With DFT (PBEsol), we obtain for PbMoO2S (P4/mmm) a crystal density of 7.959 g cm⁻³, an average nearest-neighbor distance of 2.235 Å, a lattice parameter a of 3.954 Å, a lattice parameter c of 4.900 Å and an average distance from the Pb site to its 12 nearest neighbors of 3.031 Å.
Calculations on tetragonal Pt2Si (I4/mmm) (+1% strain applied along the [001] axis) with DFT (PBE) yield a volume of 15.9 Å^3/atom. Experiment gives unstrained Pt2Si (I4/mmm) a volume of 15.49 Å³/atom (diffraction).
Calculations on rhombohedral In3AlO6 (R3) with MACE-MPA-0 (machine-learned potential) (remark: without LO-TO splitting) yield a highest optical phonon frequency at Γ of 607 1/cm.
With DFT (PBE), we obtain for A-type La2O3 (+2% biaxial strain parallel to (0001)) a lattice parameter a of 4.016 Å, a lattice parameter c of 6.033 Å, a crystal density of 6.419 g cm⁻³, an average nearest-neighbor distance of 2.474 Å, a minimum distance from O to its nearest neighbors of 2.404 Å and a d_max from O to its first coordination shell of 2.756 Å. Experiment gives unstrained La2O3 (P-3m1) a density of 6.51 g/cm³ (theoretical full density). Experiment gives unstrained La2O3 (hP5, P-3m1) a = 3.94 Å.
With LAK, we obtain for monoclinic WNbO4 (P21/c) (remark: doubtful: it includes the strain energy of another functional's geometry) an enthalpy of formation of -2.42 eV/atom.
With PBE+D3(BJ), we obtain for trigonal W4Se7Te (P3m1) (-3% biaxial strain parallel to (0001)) a theoretical Eg of 0.72 eV.
Calculations on orthorhombic NaLaZr2O6 (Imm2) (+1% strain applied along the [010] axis) with PET-MAD-S 1.6 (machine-learned potential) yield a strain energy Es of 0.980 meV atom⁻¹ and a uniaxial stress σ (positive in tension) of 2.308 GPa.
Calculations on monoclinic Hf4CN3 (C2/m) (-1.5% biaxial strain parallel to (001)) with DFT (PBE) yield a d_max from C to its first coordination shell of 2.260 Å and a lattice strain perpendicular to the (001) planes of 0.947 %.
With PET-OMat-S (machine-learned potential), we obtain for monoclinic CoPtGeSi (P21) a lowest optical-branch frequency at the BZ center (negative for an imaginary mode) of 80.37 1/cm.
With SevenNet-0 (machine-learned potential), we obtain for CaMg2Bi2 (P-3m1) (-4.5% uniaxial strain along [11-20]) a lowest optical-branch frequency at the BZ center (negative for an imaginary mode) of 51.41 1/cm.
With WC, we obtain for cubic Cd (Fm-3m) a density of states N(E) averaged over approximately EF ± 0.2 eV of 0.374 states/eV per atom.
With r2SCAN+D3(BJ), we obtain for WMoS4 (Cm) (-3.6% biaxial strain in the (100) plane, other dimensions held) a theoretical Eg of 1.12 eV. Experiment gives unstrained WMoS4 (alloy, P63/mmc) a band gap of 1.4 eV (photoluminescence at ambient conditions).
Calculations on NaCl-type LaSe with DFT-LDA yield an elastic stiffness coefficient c44 of 13.69 GPa, a Poisson's ratio (Voigt–Reuss–Hill average) of 0.324, a longitudinal wave velocity of the polycrystalline aggregate of 4.363 km s⁻¹, a transverse sound velocity vt of the polycrystalline aggregate of 2.227 km s⁻¹ and a θD from elastic constants of 247.8 K. Measurements on LaSe (Fm-3m) find a Debye temperature of 231 K (NaCl type, calorimetric, from specific heat at helium temperatures).
Calculations on orthorhombic TiSiO4 (Cmmm) with rigid-ion Morse (force field) yield a lowest optical-branch frequency at the BZ center (negative for an imaginary mode) of 38.80 1/cm.
With DFT (PBEsol), we obtain for K2TaNbSe6 (Fm-3m) (at 4 GPa) a volume of 24.5 Å^3/atom.
With DFT (r2SCAN), we obtain for an atomically thin sheet of Hg2MoO4 an ionization potential (IP) of 7.26 eV.
With DFT (PBEsol), we obtain for tetragonal Ni2SbBr (P-4m2) a volume of 19.8 Å^3/atom.
With MACE-MPA-0 (machine-learned potential), we obtain for CuAlSi2O6 (C2/c) a G_Hill of 27.06 GPa and an E_VRH of 70.30 GPa.
With DFT (PBEsol), we obtain for Pd3Ni4 (R-3m) (spins alternating (11-20) planes) (remark: doubtful) a density of states N(E) averaged over approximately EF ± 0.4 eV of 1.930 states/eV per atom.
With r2SCAN+D3(BJ), we obtain for monoclinic Sb4S3Se3 (Pm) (+1% strain applied along the [010] axis) a volume of 26.1 Å^3/atom.
Calculations on monoclinic InAlS3 (C2/m) with optB88-vdW yield a theoretical Eg of 1.06 eV.
Calculations on tetragonal TaNbTe8 (P422) with MACE-MPA-0 (machine-learned potential) yield an enthalpy of formation of -0.35 eV/atom.
With DFT (PBEsol), we obtain for Sn4ZnSe5 (I4/mmm) a volume of 25.2 Å^3/atom.
With non-SCC DFTB (tight binding), we obtain for β-cristobalite SiO2 (I-42d) (+1% biaxial strain parallel to (001)) a volume of 14.3 Å^3/atom. Measurements on unstrained SiO2 (P3221) find a volume of 12.56 Å³/atom (298 K, diffraction).